{"compound": "Ti2VC3", "space_group": "Immm", "method": "r²SCAN", "300 K resistivity of 8-nm-wide square nanowires from r2SCAN, corrected for spin-orbit interaction where applicable [μΩ·cm]": 32.8, "r2SCAN Drude scattering time τ of electrons at 300 K, including any SOC correction [fs]": 8.0, "r2SCAN Ziman electron-phonon resistivity at 77 K, SOC-corrected where applicable [μΩ·cm]": 1.92, "plasma energy ħω_p calculated with r2SCAN, including any SOC shift [eV]": 4.71, "phonon-limited temperature coefficient of resistivity α (300 K) [% per K]": 0.467, "resistivity along the most resistive direction divided by that along the least resistive (r²SCAN, any spin-orbit correction included)": 1.37}
{"compound": "Co2GeAs(011) surface", "space_group": "P21/c", "system": "no spin", "method": "GGA-PBEsol", "E_vac − EF [eV]": 4.94}
{"compound": "CrTi2Te4", "space_group": "C2/m", "method": "r²SCAN", "magnetic moment per atom [Bohr magnetons per atom]": 0.86}
{"compound": "Hf3ZnN", "space_group": "Cmcm", "method": "r²SCAN", "formation energy per atom [eV atom⁻¹]": -0.98}
{"compound": "K2MnSe2", "space_group": "Ibam", "method": "Boltzmann equation in r²SCAN", "coherence fraction κC/(κP + κC) at 300 K from r2SCAN BTE calculations [%]": 10.00, "mean fractional phonon linewidth ⟨Γ/ω⟩ at T = 300 K from r²SCAN [%]": 3.2}
{"compound": "pseudobrookite Ga2TiO5", "method": "HSEsol", "cell volume per atom [Å³/atom]": 10.8}
{"compound": "Ca2GeO4", "space_group": "P21/c", "method": "r²SCAN", "highest principal lattice thermal conductivity (LTC) at 300 K from an r2SCAN phonon BTE calculation [W/(m·K)]": 2.47}
{"compound": "ZrFe3Ge2", "space_group": "P63/mmc", "method": "r²SCAN", "B0 [GPa]": 134}
{"compound": "cristobalite-type boron orthophosphate", "space_group": "I-4", "experiment": "electronic permittivity 2.7 (tetragonal I-4, single crystal, in the basal plane, 300 K, FTIR reflectivity)", "method": "HSE", "high-frequency dielectric constant ε∞": 2.45, "minimum optical phonon frequency at q = 0 [cm-1]": 227, "highest zone-centre phonon wavenumber with the longitudinal-optical (LO) correction [cm-1]": 1298}
{"compound": "ScZrBi", "space_group": "I4/mmm", "method": "r²SCAN", "shear modulus [GPa]": 35, "Young's modulus [GPa]": 92}
{"compound": "half-Heusler YPdSb", "method": "r²SCAN", "shear modulus [GPa]": 48, "Young's modulus [GPa]": 123}
{"compound": "MnRu", "space_group": "Pm-3m", "method": "r²SCAN", "formation energy per atom [eV atom⁻¹]": -0.12}
{"compound": "Na2CaP4O12", "space_group": "P4/nbm", "method": "r²SCAN", "calculated Eg (direct) [eV]": 6.35}
{"compound": "c-boron monophosphide", "system": "start: r²SCAN", "experiment": "BP (F-43m): smallest direct gap 4.25 eV (film, photo- and electroreflectance)", "method": "G₀W₀@r²SCAN", "lowest direct r2SCAN+G0W0 bandgap [eV]": 4.52, "G₀W₀/r²SCAN gap difference Eg(direct) − Eg(fundamental) [eV]": 2.37}
{"compound": "WRe2B", "space_group": "Cmcm", "method": "r²SCAN", "magnetic moment per atom [Bohr magnetons per atom]": 0.00}
{"compound": "rhombohedral BiAlO3", "space_group": "R3c", "method": "HSE", "calculated electronic band gap [eV]": 4.06}